Calculated properties

magnesium tetraboride (MgB₄) (Pnma), (001) facet, t_film = 7.4 Å by optB86b-vdW => work function Φ 3.90 eV
(110) MnP-type iridium monosilicide surface, t_film = 5.6 Å by DFT-LDA => work function Φ 4.91 eV [lab value: IrSi (Pnma): work function = 5.08 eV (photoemission in UHV)]
(110) TaZr₃Si₂ surface (Fmm2), t_film = 4.5 Å by DFT (r2SCAN) => work function Φ 3.64 eV
(001) Cd₂Hg surface (I4/mmm), t_film = 8.7 Å by DFT (PBEsol) => work function Φ 3.80 eV
Y2Ta2C3 (C2/m), (001) surface, 16.3 Å film by DFT-LDA => work function Φ 4.06 eV
Bi₃Te₄ (R3̄m), freestanding sheet, 2-layer by HSE06+D3(BJ) => work function Φ 4.35 eV
IrRhNi2 (I-4m2), (100) surface, 3.6 Å film by DFT (PBEsol) => work function Φ 5.30 eV
(112̄0) Ga₄NiCo₂Ir surface (R3̄m), t_film = 10.3 Å by hybrid DFT (HSE06) (remark: doubtful: the cells may be in different spin or electronic states, so their differences needn't come from the stated change) => work function Φ 4.86 eV
SnAsTe3 (R3m), sheet, 2 layers by rVV10 => work function Φ 5.11 eV
(100) AlGa₃Ba surface (I4mm), t_film = 13.6 Å by r²SCAN+SOC => work function Φ 3.51 eV
(101̄1) Sn₄Mn₆LaGe₂ surface (P6/mmm), t_film = 12.2 Å by DFT (PBEsol) => work function Φ 4.45 eV
Sb4SSeTe4, neutral Sb vacancy (site 2 of 4) in a sheet, 20-atom cell by DFT (PBEsol) (remark: doubtful) => work function Φ 5.08 eV